Calculated properties

Within HSE06, tetragonal Y$_4$Ti$_4$Sn$_3$Ge [I4mm, tetragonal] is found to have a near-Fermi-level density of states (DOS, window half-width ≈ 0.4 eV) of 0.411 states/eV per atom, a spin polarisation in the vicinity of the Fermi level of -18.30 % and a largest local spin magnetic moment μ$_{spin}$ of 0.934 μB.

orthorhombic LaLuS$_3$ [Cmcm, orthorhombic] was studied in PBEsol, where its electron effective mass m* equals 0.52 mₑ.

Within OFR2, tetragonal HfMoN [P4/nmm, tetragonal] is found to have a near-Fermi-level density of states (DOS, window half-width ≈ 0.2 eV) of 0.386 states/eV per atom.

Within LDA, body-centered cubic metallic lithium is found to have a near-Fermi-level density of states (DOS, window half-width ≈ 0.4 eV) of 0.480 states/eV per atom, a free-carrier plasma energy averaged over all directions of 6.883 eV and a ⟨ρλ⟩ (orientational average) of 8.867 10⁻¹⁶ Ω m². In the lab, it shows a plasma energy of 6.4 eV (by fitting optical data).

Within SevenNet-l3i5 (machine-learned potential), monoclinic TaNbAsP [Pc, monoclinic] (under biaxial strain of +0.5% in the (010) plane) (remark: without LO-TO splitting) is found to have a highest-frequency Γ mode without LO–TO splitting of 349 1/cm.

Within r2SCAN, orthorhombic ordered Sc$_2$In$_{0.5}$Ga$_{0.5}$ [Amm2, orthorhombic] is found to have an atomic volume of 21.7 Å³/atom.

Within HSE06, hexagonal ordered Si$_{0.5}$Ge$_{0.5}$ [P-6m2, hexagonal] is found to have a calculated minimum direct band gap of 1.165 eV.

Within PBEsol, orthorhombic PtPd$_5$ [Cmmm, orthorhombic] is found to have a crystallographic density D$_x$ of 13.78 g/cc, a mean nearest-neighbour (NN) spacing of 2.737 angstrom, a lattice parameter along the a axis of 3.888 angstrom, a lattice parameter b of 11.64 angstrom, a cell parameter along the c axis of 3.874 angstrom and a mean Pd-site bond distance (CN = 12) of 2.744 angstrom.

Within rSCAN, cubic BaSrIn [F-43m, cubic] is found to have a formation energy of -0.33 eV atom⁻¹.

Within PBEsol+SOC, Nd2BiO2 [I4/mmm] is found to have a near-Fermi-level density of states (DOS, window half-width ≈ 0.2 eV) of 2.088 states/eV per atom, a largest local spin magnetic moment μ$_{spin}$ of 2.853 μB and a largest magnitude of the atomic orbital moment μ$_L$ of 2.156 μB.

Within r2SCAN, cubic niobium-germanium [Pm-3m, cubic] is found to have a formation energy of -0.25 eV atom⁻¹.

Within MS2, cubic HfPd$_2$Sn [Fm-3m, cubic] (fixed LiPd$_2$Sn cell) is found to have a near-Fermi-level density of states (DOS, window half-width ≈ 0.2 eV) of 0.358 states/eV per atom and a mean Fermi velocity ⟨v$_F$⟩ of 5.404 10⁵ m/s.

tetragonal rutile stannic oxide (under biaxial strain of +0.75% in the (100) plane) was studied in r2SCAN, where its wavenumber of the lowest-lying optical phonon at the Brillouin zone centre (negative if imaginary) equals 124.0 1/cm.

Within evGW0@PBEsol, tetragonal RbKS [P4$_2$/mmc, tetragonal] is found to have a calculated electronic band gap of 3.78 eV.

Within PBEsol, CdYAsSe [R3m] is found to have an atomic volume of 30.6 Å³/atom.

monoclinic Ag$_2$HgSiSe$_3$Te [Cm, monoclinic] (under biaxial strain of +0.75% in the (001) plane) was studied in PET-OMat-S (machine-learned potential) (remark: without LO-TO splitting), where its highest-frequency Γ mode without LO–TO splitting equals 368 1/cm.

Within EAM (force field), cubic Zr$_2$MoAu [Fm-3m, cubic] is found to have a K$_0$ of 153 GPa.

Within BEEF-vdW, tetragonal CaMg$_3$Au$_4$ [P4/mmm, tetragonal] is found to have a near-Fermi-level density of states (DOS, window half-width ≈ 0.2 eV) of 0.343 states/eV per atom.

rhombohedral CaPdAgZn [R3m, rhombohedral] was studied in PET-MAD-S 1.6 (machine-learned potential), where its K$_0$ equals 53 GPa.

Within mBEEF, tetragonal Cd$_3$SnSe$_4$ [I-42m, tetragonal] is found to have a calculated minimum direct band gap of 1.920 eV.

Within PBEsol, orthorhombic HfTi$_2$PtAu$_2$Al$_3$ [Amm2, orthorhombic] is found to have an elastic Debye temperature θ$_D$ of 325.9 K.

monoclinic ordered Ba$_{0.5}$Ca$_{0.5}$O$_2$ [C2/m, monoclinic] was studied in r2SCAN, where its lattice parameter along the a axis equals 6.234 angstrom, its lattice parameter b equals 5.094 angstrom, its crystallographic density D$_x$ equals 4.484 g/cc, its mean nearest-neighbour (NN) spacing equals 1.802 angstrom and its mean separation ⟨d⟩ between barium and its 8 closest neighbors equals 2.723 angstrom.

Within PET-OMAD-S+D3(BJ) (machine-learned potential), BeSe [P4/nmm] (-1% uniaxial strain along [100]) is found to have a wavenumber of the lowest-lying optical phonon at the Brillouin zone centre (negative if imaginary) of 136.6 1/cm.

tetragonal ZrIn$_2$Ga [I4/mmm, tetragonal] was studied in HSE06, where its wavenumber of the lowest-lying optical phonon at the Brillouin zone centre (negative if imaginary) equals 88.28 1/cm.